{"formula": "Si7Ge", "sg": "P-43m", "xc": "GGA-PBE", "calculated band gap [eV]": 0.41}
{"formula": "rhombohedral ordered In0.2Ga0.4Al0.4Sb", "sg": "R3m", "case": "(11-20) slab, 6.6 Å film", "xc": "r²SCAN0+D4", "remark": "doubtful: the step to a band edge, which was taken from another method's bands, may not hold here", "calculated band gap [eV]": 1.17}
{"formula": "rhombohedral Pb3K2P", "sg": "R-3m", "xc": "GGA-PBE", "calculated band gap [eV]": 0.00}
{"formula": "trigonal ZnMnS2", "sg": "P3m1", "case": "(11-20) slab, 5.8 Å film", "xc": "HSE06", "remark": "not the ground state", "calculated band gap [eV]": 2.79}
{"formula": "orthorhombic NbTa2Si6", "sg": "C222", "case": "(001) slab, 19.7 Å film", "xc": "LDA", "calculated band gap [eV]": 0.00}
{"formula": "CaAg", "sg": "Cmcm", "case": "(001) surface, 18.3 Å film", "xc": "GGA-PBEsol", "calculated band gap [eV]": 0.00}
{"formula": "dhcp Pd", "case": "(10-10) slab, 9.5 Å film", "xc": "GGA-PBE", "calculated band gap [eV]": 0.00, "experiment": "bulk Pd (Fm-3m): band gap = 0 eV (a metal, no gap)"}
{"formula": "SrF2", "sg": "Pnma", "case": "(001) surface, 14.8 Å film", "xc": "PBE0@PBE", "calculated band gap [eV]": 8.76}
{"formula": "monoclinic ordered Sn0.5Ge0.5Sb2Te4", "sg": "P2/m", "case": "2D form, 2 layers", "xc": "HSE06@PBE", "calculated band gap [eV]": 0.62}
{"formula": "4H(b)-TaSe2", "case": "2D form, 3 layers", "xc": "r²SCAN", "calculated band gap [eV]": 0.00, "experiment": "bulk TaSe2 (2H, P63/mmc): band gap = 0 eV (a metal, no gap)"}
{"formula": "monoclinic ordered AlAs0.5P0.25Sb0.25", "sg": "Pm", "xc": "GW (G0W0 from PBEsol)", "calculated band gap [eV]": 1.26}
{"formula": "monoclinic ordered Al0.5Ga0.5As", "sg": "Cm", "xc": "HSE06@PBE", "calculated band gap [eV]": 1.78}
{"formula": "triclinic Al7P3Sb2As2", "sg": "P1", "xc": "HSE06@PBE", "calculated band gap [eV]": 1.91}
{"formula": "argutite (GeO2)", "xc": "HSE06", "calculated band gap [eV]": 3.43, "experiment": "band gap = 4.68 eV (rutile, 10 K, optical absorption)"}
{"formula": "NbTi", "sg": "Cmmm", "case": "(100) surface, 9.7 Å film", "xc": "r²SCAN", "calculated band gap [eV]": 0.00}
{"formula": "monoclinic AgKO2", "sg": "P2_1/c", "xc": "r²SCAN", "calculated band gap [eV]": 0.87}
{"formula": "SrH2", "case": "film, in (111) orientation,, about 10 Å thick", "xc": "RPBE", "calculated band gap [eV]": 1.93}
{"formula": "rhombohedral AlAg4", "sg": "R-3m", "case": "(10-11) slab, 10.0 Å film", "xc": "r²SCAN", "calculated band gap [eV]": 0.00}
{"formula": "Al2O3", "case": "(100) film, about 12 Å thick, with In for the outermost Al", "xc": "HSE06@PBE", "calculated band gap [eV]": 4.64}
{"formula": "beta-BiKS2", "case": "(11-20) slab, 8.3 Å film", "xc": "HSE06@PBE", "calculated band gap [eV]": 2.72, "experiment": "BiKS2 (R-3m): optical gap = 1.55 eV (at room temperature, by diffuse reflectance, on a powder)"}
{"formula": "delafossite CuScO2", "sg": "R-3m", "xc": "GGA-PBE", "calculated band gap [eV]": 2.09, "experiment": "optical gap = 3.88 eV (3-layer polytype, powder, UV-vis absorption spectra)"}
{"formula": "cubic InP", "sg": "F-43m", "case": "(110) slab, 6.3 Å film", "xc": "HSE06@PBE", "calculated band gap [eV]": 1.28, "experiment": "bulk InP (zincblende, F-43m): band gap = 1.34 eV (298 K, direct)"}
{"formula": "monoclinic BiSb5Se3Te6", "sg": "Cm", "case": "2D form, 1 layer", "xc": "HSE06@PBE", "calculated band gap [eV]": 1.08}
{"formula": "monoclinic Ga4Ru3", "sg": "C2/m", "case": "(001) slab, 4.8 Å film", "xc": "GGA-PBEsol", "calculated band gap [eV]": 0.00}